Within vdW-DF3-opt2, CaAgCu4 in F-43m is found to have a volume per atom of 14.8 Å^3/atom. InAlTe2 in I4/mcm was studied in SG4, where its volume per atom equals 28.1 Å^3/atom. Within DFT (r2SCAN), trigonal RbHgScF₆ in P312, trigonal (-1.2% uniaxial deformation along [112̄0]) is found to have a volume per atom of 19.2 Å^3/atom. Within PBEsol+D3(BJ), tetragonal Al₄SnSb₂Te in I4̄2m, tetragonal is found to have a volume per atom of 28.6 Å^3/atom. Within MACE-MPA-0 (machine-learned potential), tetragonal RhPdNi₂Ge₂ in P4mm, tetragonal is found to have a volume per atom of 13.6 Å^3/atom. tetragonal LiAsN₂ in I4̄2d, tetragonal was studied in PET-MAD-S 1.6 (machine-learned potential), where its volume per atom equals 10.9 Å^3/atom. Within DFT (PBEsol), orthorhombic Sr₃Ga₂SnGe in Imm2, orthorhombic is found to have a volume per atom of 28.3 Å^3/atom. monoclinic GaAl₃As₃Sb in Cm, monoclinic (-1.5% (100) biaxial strain) was studied in DFT (r2SCAN), where its volume per atom equals 23.8 Å^3/atom. Nb2GaC MAX phase in P63/mmc (-0.75% biaxial strain in the (0001) plane) was studied in DFT (r2SCAN), where its volume per atom equals 14.3 Å^3/atom. Within MACE-MPA-0+D3(BJ) (machine-learned potential), Sr2ZrTiO6 in C2/m (-0.8% biaxial strain in the (001) plane) is found to have a volume per atom of 12.9 Å^3/atom. Within optB88-vdW, orthorhombic InAl₄SbAs₄ in Imm2, orthorhombic is found to have a volume per atom of 26.0 Å^3/atom. Within HISS+SOC, monoclinic Ba₂Ca₂Ag₄AsP₃ in Cm, monoclinic is found to have a volume per atom of 23.7 Å^3/atom. Within r²SCAN+rVV10, hexagonal molybdenum ditelluride in P6̄m2, hexagonal (+2% (0001) biaxial strain) is found to have a volume per atom of 29.3 Å^3/atom. Experimentally, unstrained MoTe2 (P63/mmc) has a volume of 24.96 Å³/atom (diffraction). Within HSEsol, tetragonal Nb₃Pd₂ in I4/mmm, tetragonal is found to have a volume per atom of 16.0 Å^3/atom. Within BEEF-vdW, rhombohedral B₂AsSb in R3m, rhombohedral is found to have a volume per atom of 16.3 Å^3/atom. Within DFT (r2SCAN), triclinic InGa₂AlSb₃As in P1, triclinic is found to have a volume per atom of 28.8 Å^3/atom. Within hybrid DFT (HSE06), RhCu2 in P-3m1 is found to have a volume per atom of 12.6 Å^3/atom. LuInV2O8 in I-4m2 was studied in CHGNet 0.3.0 (machine-learned potential), where its volume per atom equals 13.0 Å^3/atom. orthorhombic TaW₂Mo in Immm, orthorhombic (under 4 GPa pressure) was studied in EAM (force field), where its volume per atom equals 16.1 Å^3/atom. rhombohedral TlCu₂InCl₆ in R3̄, rhombohedral was studied in DFT (r2SCAN), where its volume per atom equals 27.7 Å^3/atom. Within vdW-DF2, tetragonal BaPt₃P in P4mm, tetragonal (remark: doubtful: it relaxed to a cell whose proportions differ from the given one's by over 8%) is found to have a volume per atom of 22.2 Å^3/atom. Within MS1, rhombohedral NbAl₅ in R3̄c, rhombohedral is found to have a volume per atom of 16.3 Å^3/atom. Within DFT (r2SCAN), YGe2 in P6/mmm is found to have a volume per atom of 21.5 Å^3/atom. monoclinic Ga₂SeS₄ in C2/m, monoclinic was studied in HSE06+D3(BJ), where its volume per atom equals 21.0 Å^3/atom. AlB2-type chromium diboride was studied in DFT (r2SCAN), where its volume per atom equals 7.8 Å^3/atom. Experimentally, it has a volume of 7.82 Å³/atom (diffraction). TaW2 in Cmcm was studied in DFT (r2SCAN), where its volume per atom equals 16.5 Å^3/atom. Within PET-OMAD-S (machine-learned potential), chalcopyrite BeSnP₂ is found to have a volume per atom of 19.5 Å^3/atom. Within PET-OMAD-S (machine-learned potential), tetragonal In₂BP₃ in I4̄m2, tetragonal (-3% uniaxial deformation along [001]) is found to have a volume per atom of 19.8 Å^3/atom. rhombohedral Ga₈PAs₆Sb in R3m, rhombohedral was studied in DFT (r2SCAN), where its volume per atom equals 23.2 Å^3/atom. tetragonal AgZn₂GaTe₄ in I4̄2m, tetragonal was studied in hybrid DFT (HSE06), where its volume per atom equals 29.9 Å^3/atom. cubic Na₆OTe₂ in Fm3̄m, cubic was studied in DFT (r2SCAN), where its volume per atom equals 24.8 Å^3/atom. Within DFT (PBEsol), hexagonal Sc₃PtGa₂Al₃ in P6̄2m, hexagonal is found to have a volume per atom of 17.3 Å^3/atom.